Calculated properties

Compound & Symmetry & Theory & Remark & low-frequency dielectric constant & experiment \\
\hline
pyrite FeS2 & Pa-3 & PBE0 & - & 10.1 & static permittivity = 26.31 (infrared reflectivity oscillator fit) \\
monazite lanthanum phosphate & - & r2SCAN+D3 & - & 11.8 & static permittivity = 11.1 (ceramic, microwave frequency) \\
barium pentatitanate & P2₁/c & r2SCAN & - & 49.3 & static permittivity = 41 (ceramic, microwave frequency, hot pressed at 1050 C) \\
åkermanite (dicalcium magnesium disilicate) & - & r2SCAN & - & 10.6 & static permittivity = 7.97 (along c, two-terminal capacitance at 1 MHz) \\
chalcopyrite CuGaS2 & I-42d & r2SCAN & - & 9.7 & static permittivity = 7.6 \\
BaNd2ZnO5 & I4/mcm & r2SCAN0 & - & 22.2 & static permittivity = 22.6 (ceramic, microwave frequency) \\
sphalerite zinc selenide & - & LDA & - & 10.1 & static permittivity = 9.2 (300 K) \\
rock-salt lithium bromide & Fm3̄m & HSEsol & - & 13.2 & static permittivity = 13.54 (NaCl structure, 350 K) \\
lead hafnate & Pbam & r2SCAN+rVV10 & - & 86.0 & static permittivity = 390 (300 K, at 100 kHz) \\
lithium magnesium phosphate & Pnma & HSE06 & - & 7.6 & static permittivity = 6.4 (ceramic, sintered at 950 C for 2 h) \\
thortveitite-type manganese pyrophosphate & - & PBE0 & - & 9.4 & static permittivity = 7.34 (ceramic, microwave frequency) \\
silver molybdate & Fd3̄m & HSE06 & - & 11.9 & static permittivity = 8.1 (polycrystal, microwave permittivity) \\
neodymium phosphate & P2₁/c & B3LYP & - & 11.2 & static permittivity = 10.3 (ceramic, microwave frequency) \\
bismuthinite (bismuth sulfide) & - & PBE+D3 & - & 67.6 & static permittivity = 100 (single crystal) \\
gahnite (zinc aluminate) & - & PBE+D3 & - & 9.1 & static permittivity = 8.6 (microwave dielectric measurement) \\
columbite-(Mn) (manganese niobate) & - & PBE+D3 & D3 may have made this false & 27.9 & static permittivity = 22.4 (ceramic, microwave frequency) \\
Ba₂ZnSi₂O₇ & C2/c & r2SCANh & - & 8.8 & static permittivity = 8.09 (polycrystal, microwave measurement at 12.5 GHz) \\
LiIO3 & P63 & r2SCAN+D4 & - & 7.7 & static permittivity = 6.6 (for longitudinal-wave transducer element) \\
spinel zinc gallate & - & revPBE+D3 & - & 11.3 & static permittivity = 9.8 (spinel, at 9 GHz, depends on ceramic density) \\
chalcopyrite cadmium tin phosphide & - & r2SCAN0 & - & 11.5 & static permittivity = 11.8 (chalcopyrite, 300 K, unpolarized, infrared) \\
BiSbTeSe₂ & R3m & r2SCAN+D3 & - & 77.0 & BiSbTeSe2 (alloy, R-3m): static permittivity = 200 (in the basal plane, Drude-Lorentz fit of far-infrared reflectivity) \\
scheelite-type potassium periodate & - & r2SCAN & - & 5.7 & static permittivity = 5.09 (scheelite structure, polycrystal, 298 K) \\
chalcopyrite ZnGeP2 & I-42d & PBE0 & - & 11.1 & static permittivity = 11.48 (chalcopyrite) \\
barium zinc fluoride & Cmc2₁ & PBE0 & - & 13.0 & - \\
rock-salt BaS & Fm-3m & HSEsol & - & 13.0 & static permittivity = 11.3 \\
rock-salt lead sulfide & - & PBE+D3 & - & 141.0 & static permittivity = 170 (rock salt, low-frequency) \\
cubic sodium tungstate & - & LDA & - & 5.7 & static permittivity = 5.7 (ceramic, microwave frequency, cold sintered, optimised sintering and heat treatment) \\
seligmannite (PbCuAsS₃) & - & r2SCAN0 & - & 15.6 & static permittivity = 40 (seligmannite, 295 K, at 2 GHz) \\
hexagonal perovskite Ba₅Ta₄O₁₅ & - & r2SCAN+D4 & - & 37.2 & static permittivity = 28 (powder, microwave resonator) \\
zircon (ZrSiO₄) & - & LDA & - & 12.1 & static permittivity = 12 (zircon, ceramic, approximate value) \\
rock-salt SrS & Fm-3m & PBEsol & - & 11.5 & static permittivity = 9.4 \\
cubic sodium chlorate & - & r2SCAN+D3 & - & 5.0 & static permittivity = 5.85 (cubic, unclamped) \\